Calculated properties

According to r2SCAN+D4, orthorhombic ordered AlSb0.5As0.5 (Cmmm) (3/3 SL) has a calculated bandgap of 1.2 eV.
At the rev-vdW-DF2 level, tetragonal Ba1 Bi2 Cd2 H2 Sr1 (P4mm) (1/1 SL) (remark: doubtful) shows an imaginary part of the refractive index at 589 nm of 2.197.
At the GGA-PBEsol level, RbTlK2Cd2O4 (P4mm) (2 + 2 superlattice) shows a formation energy per atom of -1.0 eV/atom.
At the r²SCAN level, InGa2P2Sb (Imm2) shows a volume of 25 Å^3/atom.
According to HSE, orthorhombic Br2 F2 K1 Rb1 (Cmmm) (1/1 SL) has a ρ_calc of 3.408 g cm⁻³, a mean nearest-neighbor separation of 2.519 Å, a lattice constant a of 5.644 Å, a b-axis lattice constant of 19.74 Å, a cell length c of 5.640 Å and an average distance from Rb to its 5 nearest neighbors of 2.821 Å.
According to GGA-PBEsol, LaCN2Cl (P21/m) has a formation energy per atom of -1.3 eV/atom.
According to LDA, cubic Ga1 Nb1 O6 Sr2 (Fm-3m) has a calculated bandgap of 3.4 eV. Experiment gives Ga1 Nb1 O6 Sr2 (I4/m) a band gap of 3.8 eV (powder, diffuse reflectance).
At the MACE-MPA-0 (machine-learned potential) level, BaAu2Ga2 (P4/nmm) shows a bulk modulus B0 of 55 GPa.
According to GGA-PBEsol, ZrTiCo4 (F-43m) has a Poisson's ratio (Voigt–Reuss–Hill average) of 0.291, an isotropic aggregate VP of 6.579 km s⁻¹, a transverse acoustic velocity vT in polycrystalline form of 3.573 km s⁻¹ and a Debye temperature (elastic) of 512.2 K.
According to r²SCAN, monoclinic S1 Se3 Sn1 Zr1 (Cm) has a DOS near EF (about ±0.4 eV) of 0.189 states/eV per atom.
According to r²SCAN, tetragonal Au2 Sn2 Sr1 (P4/nmm) has a formation energy per atom of -0.6 eV/atom.
According to r²SCAN, a 2D form of P1 Si1 (double layer, 180° relative rotation, P facing a hollow of the other layer) has a calculated bandgap of 1.2 eV.
According to r2SCAN+D3(BJ), a sheet of InSb2Se (two layers, parallel, Sb over Se) has a lattice constant a of 4.054 Å, a mean nearest-neighbor separation of 2.777 Å, a thickness t measured between outermost atomic centres of 13.99 Å and a center-to-center interlayer distance of 8.746 Å.
According to r²SCAN, tetragonal Cu1 P1 Zr4 (P4/mcc) has a lattice constant a of 6.486 Å, a cell length c of 5.383 Å, a ρ_calc of 6.739 g cm⁻³, a mean nearest-neighbor separation of 2.741 Å and an average distance from P to its 10 nearest neighbors of 2.751 Å.
At the r²SCAN level, cubic Ag4 Fe1 Hf1 (F-43m) shows a magnetic moment of 0.3 μB/atom.
According to mBEEF, monoclinic Ba1 Ca1 Ir4 Sr2 (Pm) (2/2 SL) has a DOS near EF (about ±0.4 eV) of 0.539 states/eV per atom.